Simulation summary

- lutetium chromium oxide Lu2CrO6 [#15]: r2SCAN meta-GGA E_f -2.95 eV per atom
- Hf3Ir2CuInSb2 [#44]: r2SCAN meta-GGA calculated energy band gap 0.81 eV
- intermetallic Ni3Rh [#221]: r2SCAN meta-GGA maximum on-site magnetic moment 0.97 Bohr magnetons, magnetization 0.89 T, absolute DOS spin polarization at E_F 75 %, ferromagnetic stabilization energy relative to the lowest competing magnetic order 75.5 meV per magnetic atom
- La3Zn3As3N2 [#59]: r2SCAN+rVV10 volume per atom 20.4 Å3/atom
- gallium tin selenide Ga4SnSe7 [#7], (100) surface plane: r2SCAN+rVV10 surface energy per unit area 0.42 J/m²
- Pd7Se6 [P4/mmm], (001) surface: r2SCAN meta-GGA (remark: on the Pd5Se4 side of (001), next to Pd) E_FS(CH4 dissociation, adjacent fragments, r²SCAN) 0.61 eV
- alpha-GaO(OH): HSEsol E_f -1.73 eV per atom [expt.: formation enthalpy -705.1 kJ/mol (powder, from solubility measurements and heat-capacity entropy)]
- tantalum iridium gallium arsenide Ta2Ir2GaAs [#122]: r2SCAN meta-GGA G-modulus 79 GPa, Young's modulus 210 GPa